Simulation summary

r2SCAN+D3(BJ)-ATM run on trigonal SnGe4Si(11-20) surface (space group P3m1, No. 156), 6.2 Å thick hydrogen-passivated film finished: ionization energy = 4.8 eV
HSE06@PBE run on MoSTe, sheet (remark: doubtful) finished: ionization energy = 4.6 eV
LDA run on indium mononitride(11-20) surface, d_slab = 5.3 Å finished: ionization energy = 5.5 eV
PBE run on tetragonal PbSn4Se5 (lead tin selenide) (space group I4/mmm, No. 139), (110) surface plane, d_slab = 9.0 Å finished: ionization energy = 4.0 eV
HSE06 run on rhombohedral bismuth monophosphide(11-20) surface (space group R3m, No. 160), d_slab = 12.2 Å finished: ionization energy = 4.8 eV
HSE06@PBE run on α-aluminium oxide(10-11) surface, d_slab = 7.9 Å finished: ionization energy = 8.7 eV
r2SCAN run on rhombohedral AlGaAsSb(11-20) surface (space group R3m, No. 160), d_slab = 4.2 Å finished: ionization energy = 5.4 eV
PBEsol run on monoclinic RbInBr4 (rubidium indium bromide) (space group P21/c, No. 14), (010) surface plane, d_slab = 7.2 Å finished: ionization energy = 6.5 eV
HSE06@PBE run on monoclinic BiSbSeTe2 (space group C2/m, No. 12), atomically thin sheet, number of layers: 1 finished: ionization energy = 5.3 eV
WC run on orthorhombic In3PAs2(010) surface (space group Imm2, No. 44), d_slab = 19.0 Å finished: ionization energy = 4.7 eV
PBE+D3(BJ) run on rhombohedral zinc(II) chloride (space group R-3m, No. 166), atomically thin sheet, number of layers: 1 finished: ionization energy = 7.8 eV
HSE06@PBE run on aluminium antimonide(110) surface, d_slab = 10.9 Å finished: ionization energy = 5.2 eV; vs experimental value: ionisation energy = 5.22 eV ((110) face)
PBE run on 2H delafossite CuGaO2(10-10) surface, d_slab = 13.1 Å finished: ionization energy = 5.1 eV
PBE+D3(BJ) run on indium monoantimonide, (110) surface slab, ≈12 Å thick, Sb → Bi substitution at the outermost Sb sites finished: ionization energy = 4.0 eV
LAK run on trigonal Al2AsP(11-20) surface (space group P3m1, No. 156), d_slab = 9.9 Å finished: ionization energy = 5.9 eV
optB88-vdW run on monoclinic Mo2S3Se (space group P21/m, No. 11), atomically thin sheet, number of layers: 1 (remark: doubtful) finished: ionization energy = 6.1 eV
LDA run on tetragonal ZnSn3O4 (zinc tin oxide) (space group I4mm, No. 107), atomically thin sheet, 2-layer (remark: doubtful) finished: ionization energy = 5.1 eV
PBE run on orthorhombic CdMnTe2 (cadmium manganese telluride) (space group Pmn21, No. 31), (100) surface plane, d_slab = 6.9 Å (remark: not the ground state) finished: ionization energy = 4.8 eV
PBE run on Cs2PdF6 (space group Fm-3m), (110) surface, 6.3 Å film finished: ionization energy = 7.0 eV
PBEsol run on monoclinic Na3HF2(001) surface (space group C2/m, No. 12), d_slab = 12.7 Å finished: ionization energy = 4.6 eV
PBE run on rhombohedral Pb3CdTe4 (lead cadmium telluride) (space group R-3m, No. 166), (11-20) surface plane, d_slab = 6.7 Å finished: ionization energy = 4.3 eV
HSE06 run on orthorhombic Zn5S3SeTe(100) surface (space group Imm2, No. 44), d_slab = 5.9 Å finished: ionization energy = 5.6 eV
LDA run on rhombohedral Sb2STe2 (space group R3m, No. 160), atomically thin sheet, 2-layer (remark: doubtful) finished: ionization energy = 4.5 eV
r2SCAN run on SnS2, sheet finished: ionization energy = 7.1 eV
r2SCAN run on fluorite-type strontium dichloride(110) surface (space group Fm-3m, No. 225), d_slab = 22.0 Å finished: ionization energy = 6.5 eV
LDA run on rhombohedral AlGaNP(11-20) surface (space group R3m, No. 160), d_slab = 7.1 Å finished: ionization energy = 5.5 eV
r2SCAN run on monoclinic zirconium titanate(001) surface (space group P2/c, No. 13), d_slab = 10.2 Å finished: ionization energy = 6.4 eV
LDA run on alpha-germanium(II) sulfide, atomically thin sheet, 4-layer finished: ionization energy = 4.9 eV; vs experimental value: GeS (orthorhombic layered, Pnma): ionisation energy = 5.74 eV (XPS)
HSE06@PBE run on zincblende cadmium(II) selenide(110) surface (space group F-43m, No. 216), d_slab = 8.6 Å finished: ionization energy = 6.3 eV; vs experimental value: CdSe (wurtzite, P63mc): ionisation energy = 6.62 eV ((110) face, photothreshold)
PBEsol run on GaAlN2 (space group P3m1), (11-20) surface, 9.4 Å film finished: ionization energy = 5.9 eV
PBE run on trigonal CdZn3S4 (cadmium zinc sulfide) (space group P3m1, No. 156), (11-20) surface plane, d_slab = 3.9 Å finished: ionization energy = 6.2 eV
TPSS run on K2PtC2, (11-20) film, about 10 Å thick (on the ordered crystal's own axes), with Rb for the outermost K finished: ionization energy = 1.8 eV